Task: estimate the r2SCAN result for monoclinic CsVBr₆ (No. 12) (remark: doubtful).
Answer: hole mass (harmonic mean over directions) 2.123 m_e

Task: estimate the BEEF-vdW result for orthorhombic TaCoNi₂ (No. 69).
Answer: volume 12.4 Å³/atom

Q: What does optB88-vdW give for triclinic V₂TaWGe₈ (No. 2)?
A: The density of states within about 0.4 eV of the Fermi level is 0.416 states/eV per atom and the energy of mixing from VTaGe4 and VWGe4 in the C2/m structure is -1.252 meV/atom.

Q: What does PBEsol give for tetragonal YCuOTe (No. 129)?
A: The elastic constant C33 is 106.6 GPa, the elastic constant C44 is 22.56 GPa, the Poisson's ratio (Hill average) is 0.321, the longitudinal speed of sound in a polycrystal is 4.351 km/s, the transverse speed of sound in a polycrystal is 2.235 km/s and the elastic Debye temperature is 284.5 K.

Task: estimate the PBEsol result for Al4N3P (Cm).
Answer: shear modulus (Hill average) 77.22 GPa, Young's modulus (Hill average) 197.9 GPa, Poisson's ratio (Hill average) 0.282, Vickers hardness (empirical estimate) 11.66 GPa and longitudinal speed of sound in a polycrystal 9.234 km/s

Q: What does LDA give for tetragonal V₂S (No. 129)?
A: The volume is 13.2 Å³/atom.

Q: What does PBEsol give for MgHg3ZnTe5 (R3m) (at 3 GPa)?
A: The volume is 31.0 Å³/atom.

Q: What does PBEsol give for hexagonal NaBrF₂ (No. 194)?
A: The hole mass (harmonic mean over directions) is 1.293 m_e.

Q: What does HSE12s give for tetragonal Ag₂Zn (No. 139)?
A: The calculated band gap is 0.00 eV.

Task: estimate the PET-OMat-S+D3(BJ) (machine-learned potential) result for monoclinic zirconium trisulfide (No. 11) (-2.4% (001) biaxial strain).
Answer: energy relative to the unstrained cell 10.51 meV/atom and mean in-plane stress, positive in tension -3.581 GPa

Q: What does PBEsol give for monoclinic nickel metavanadate (No. 12)?
A: The lowest optical phonon at the zone centre (negative if imaginary) is 82.51 cm⁻¹.

Q: What does EAM (force field) give for tetragonal Cu₂AgAl₃ (No. 123) (remark: doubtful: it relaxed to a cell whose proportions differ from the given one's by over 8%)?
A: The volume is 15.4 Å³/atom.

Task: estimate the PBEsol on HSE06 bands + spin-orbit coupling result for rhombohedral Sc₂InGaN₄ (No. 160) (uniaxial [0001] strain of +2.4%).
Answer: electron mobility at 300 K (mean over directions) 249.7 cm²/(V s), electron mobility at 300 K (along the stress) 230.7 cm²/(V s), electron mobility at 300 K (across the stress, on average) 259.2 cm²/(V s), hole mobility at 300 K (mean over directions) 87.04 cm²/(V s), hole mobility at 300 K (along the stress) 14.12 cm²/(V s) and hole mobility at 300 K (across the stress, on average) 123.5 cm²/(V s)

Task: estimate the rVV10 result for Hf3S5Se (R3).
Answer: electron effective mass 0.60 m_e

Task: estimate the HSE12s result for orthorhombic In₃AlNSb₃ (No. 38).
Answer: calculated band gap 0.00 eV

Task: estimate the PET-OMAD-S+D3(BJ) (machine-learned potential) result for orthorhombic Hg₄BrCl₅I₂ (No. 42) (remark: doubtful: it relaxed to a cell whose proportions differ from the given one's by over 8%).
Answer: volume 28.2 Å³/atom

Q: What does PBEsol give for monoclinic CsKCdO₂ (No. 12) (remark: doubtful)?
A: The mean electronic relative permittivity is 4.010 and the long-wavelength refractive index (mean over directions) is 2.002.

Task: estimate the PBEsol result for rhombohedral BaCu₂Sn (No. 166) (in the unit cell of BaAu₂Sn).
Answer: resistivity times mean free path, ρλ (along c) 61.65 10⁻¹⁶ Ω m²

Q: What does r2SCAN give for orthorhombic Hf₂GeTiO₈ (No. 35) (remark: without LO-TO splitting)?
A: The highest zone-center phonon is 817 cm-1.

Task: estimate the HSE06+D3 result for BiSBr (P21/m) (+1.6% biaxial strain in the (100) plane).
Answer: longest distance from S to its first shell of neighbours 2.744 Å and strain normal to the (100) plane -2.527 %

Task: estimate the HSE06 result for monoclinic Fr₂Na₃Cl₅ (No. 12).
Answer: formation energy -1.94 eV/atom

Task: estimate the r²SCAN+rVV10+SOC result for GaAl4Sb5 (Cm).
Answer: formation energy -0.23 eV/atom

Q: What does LDA give for tetragonal CaCu₂SiTe₄ (No. 121)?
A: The calculated smallest direct gap is 1.241 eV.

Task: estimate the PET-MAD-S 1.6 (machine-learned potential) result for YAlO3 (Imma) (-1% uniaxial strain along [100]).
Answer: volume 10.1 Å³/atom
In the lab, unstrained YAlO3 (P63/mmc) shows a volume of 12.34 Å³/atom (diffraction).

Q: What does PBEsol give for famatinite InGa₃As₄?
A: The volume is 23.9 Å³/atom.

Q: What does r2SCAN give for 1T-vanadium ditelluride (No. 164) ([11̄00]–[112̄0] shear strain: +6.75%)?
A: The calculated band gap is 0.00 eV.

Q: What does PBEsol give for trigonal VWC (No. 157) (in the unit cell of TiWC)?
A: The resistivity at 300 K is 41.2 μΩ cm.

Task: estimate the r²SCAN+rVV10 result for orthorhombic H₂HgNCl (No. 51) (uniaxial [010] strain of -1%).
Answer: volume 15.0 Å³/atom

Q: What does GW (G0W0 from r²SCAN) give for orthorhombic Mg₃STe₂ (No. 44)?
A: The calculated band gap is 3.55 eV.

Q: What does r2SCAN give for monoclinic FePtNi₁₀ (No. 12) (uniaxial [010] strain of -0.8%)?
A: The lattice constant a is 7.128 Å, the lattice constant b is 7.041 Å, the lattice constant c is 5.598 Å, the density is 10.45 g/cm³, the mean distance to the nearest neighbour is 2.463 Å and the shortest distance from Pt to its first shell of neighbours is 2.505 Å.

Task: estimate the WC result for Ba2CdBi2 (Cmc21).
Answer: volume 38.7 Å³/atom

Q: What does r2SCAN give for tetragonal strontium orthogermanate (No. 139)?
A: The lattice constant a is 3.835 Å, the lattice constant c is 12.35 Å, the density is 5.703 g/cm³, the mean distance to the nearest neighbour is 2.074 Å, the shortest distance from Ge to its first shell of neighbours is 1.897 Å and the longest distance from Ge to its first shell of neighbours is 1.917 Å.